crystal, space group, system, lab value, method, remark, result
Ga4BAs3Sb2, R3m, "neutral H interstitial, 40-atom cell", -, r2SCAN+D3(BJ), doubtful, net spin magnetisation per cell 1 μB; largest local magnetic moment (spin contribution) 0.170 μB
Co5Pd3, "Amm2, no. 38", -, -, r2SCAN, -, volume per atom 12.5 Å³ per atom
wurtzite MgSe, "P6_3mc, no. 186", "Bi_Se center, on 1 of 36 sublattice sites", "undoped MgSe (zinc blende, F-43m): band gap = 4.05 eV (300 K)", SOGGA, -, theoretical largest eigenvalue gap in the neighborhood of the Fermi level 1.277 eV; theoretical ε(lowest unoccupied) − ε(highest occupied) 0.000 eV
Pb, I41/amd, -, Pb (Fm-3m): volume = 30.33 Å³/atom (diffraction), PBEsol+SOC, -, volume per atom 31.4 Å³ per atom
2H-AgAlO2, -, "Tl_Al center, on 1 of 8 sublattice sites", "undoped AgAlO2 (β, cristobalite type): band gap = 2.83 eV", DD-RSH-CAM+SOC, -, theoretical largest eigenvalue gap in the neighborhood of the Fermi level 3.216 eV; theoretical ε(lowest unoccupied) − ε(highest occupied) 3.216 eV
ZrTeS4, C2/m, "sheet, 3 layers", -, rVV10, -, valence band maximum below the vacuum level 6.13 eV
AgCu3Au4Sn4, "C2/m, no. 12", "(010) face, film 6.5 angstroms in thickness", -, PBEsol, "doubtful: the k-mesh, or the interpolation on it, may be too coarse", electronic DOS in a window of about ±0.2 eV centered on the Fermi energy 0.329 states/eV per atom
GeSSe, "P2_1/c, no. 14", -, -, rev-vdW-DF2, doubtful, directionally averaged hole effective mass (harmonic mean) 0.728 mₑ